DFT results

With PET-MAD-S 1.6 (machine-learned potential), we obtain for CsRbCaCl2Br2 (space group I4mm) a volume of 36.6 Å³/atom.
Calculations on CdPb₃Se₃Te (space group R3m) with LDA yield a volume of 29.5 Å³/atom.
With PET-OMAD-S (machine-learned potential), we obtain for CsNa₂P (space group Pmmn) a volume of 30.9 Å³/atom.
Calculations on Y₃Al (space group Pm3̄m) with PET-OMat-S (machine-learned potential) yield a volume of 27.3 Å³/atom.
With r2SCAN, we obtain for Ga2TaNbO8 (space group P2) a volume of 10.6 Å³/atom.
Calculations on Zr2CuSb3 (space group P-4m2) with SCAN yield a volume of 21.7 Å³/atom. Experiment gives it a volume of 22.51 Å³/atom (diffraction).
Calculations on Mg₄AuCu (space group I422) with BLYP yield a volume of 20.1 Å³/atom.
Calculations on Pt3STeSe4 (space group P1) with rVV10 yield a volume of 22.1 Å³/atom.
With PET-OMat-S (machine-learned potential), we obtain for Al₃As₂Sb (space group Imm2) (+1.5% biaxial strain in the (010) plane) a volume of 26.2 Å³/atom.
Calculations on Al2B2AsP3 (space group Pm) with AM05 yield a volume of 16.1 Å³/atom.
With HSE06, we obtain for W₂C (tungsten semicarbide) (space group Pnnm) a volume of 12.3 Å³/atom.
Calculations on SrV₂PdO₈ (space group P3̄) with HSE06 yield a volume of 13.8 Å³/atom.
With PET-MAD-S 1.6 (machine-learned potential), we obtain for TiMg (space group P4/nmm) a volume of 19.7 Å³/atom.
With HSE06, we obtain for In₄O₅Te (space group C2/m) a volume of 17.3 Å³/atom.
Calculations on CaSnF₆ (space group P312) with PBEsol+D3(BJ) yield a volume of 14.8 Å³/atom.
With r2SCAN, we obtain for high-pressure clinoenstatite (MgSiO3) (space group C2/c) a volume of 10.1 Å³/atom. Experiment gives MgSiO3 (Pbca) a volume of 10.39 Å³/atom (diffraction).
With PBEsol, we obtain for Sr₂LaTaO₆ (space group R3̄) a volume of 15.0 Å³/atom.
Calculations on Lu₃ZrO (space group Pm3̄m) with rSCAN yield a volume of 21.0 Å³/atom.
Calculations on In₂PSb (space group C2/m) with LDA yield a volume of 23.4 Å³/atom.
Calculations on KAlSe2O8 (space group C2/m) with SevenNet-0 (machine-learned potential) yield a volume of 15.2 Å³/atom.
With PBEsol, we obtain for MgAu₂AgAl₂ (space group P3̄m1) a volume of 16.6 Å³/atom.
Calculations on ZrAuMg₄ (space group P6/mmm) with r2SCAN yield a volume of 19.9 Å³/atom.
Calculations on TaNi6Cd (space group P4/mmm) with r²SCAN+rVV10 yield a volume of 12.1 Å³/atom.
With PBEsol, we obtain for Sr2PtH4 (space group I4/mmm) (-2% biaxial strain in the (001) plane) a volume of 13.7 Å³/atom.